Calculated properties

| compound | symmetry | case | theory | remark | total magnetic moment per atom [μB per atom] | experiment |
|---|---|---|---|---|---|---|
| Fe3V | Pm-3m, no. 221 | under uniaxial strain of -0.5% in the [111] direction | r²SCAN | doubtful | 1.20 | - |
| TaFe3Ni2 | Fmm2 | - | LDA | - | 1.18 | - |
| Mn2FeGa | F-43m | - | PBEsol+SOC | - | 1.60 | Mn2FeGa (tetragonal Heusler (D0_22-type), I4/mmm): saturation moment per atom 0.1775 μB (5 K, magnetometry) |
| ordered Fe2As0.5P0.5 | Imma, no. 74 | - | r²SCAN | not the ground state | 1.79 | - |
| Ga6PdCe | P4/mmm, no. 123 | - | PBEsol | - | 0.03 | saturation moment per atom 0.1375 μB (layered tetragonal, single crystal, in a saturating field, 2 K, SQUID magnetization) |
| CuNi | Pm-3m, no. 221 | - | PBEsol | - | 0.10 | - |
| Cu4AuEr | F-43m, no. 216 | (001) plane strained biaxially by -2.4% | HSE06 | - | 0.52 | - |
| InNi3 | P6_3/mmc, no. 194 | (11-20) plane strained biaxially by +3% | PBEsol | - | 0.13 | - |
| AlMn2Mo | Fm-3m, no. 225 | (001) plane strained biaxially by -4.5% | HSE06 | doubtful | 1.42 | - |
| MnTiTe4 | P-3m1, no. 164 | at 0.5 GPa | rVV10 | - | 0.46 | - |
| AgCo2Zr2 | Immm, no. 71 | (001) plane strained biaxially by +0.75% | PBEsol | - | 0.07 | - |
| L21 GaFe2Ti | - | - | PBEsol | - | 0.22 | - |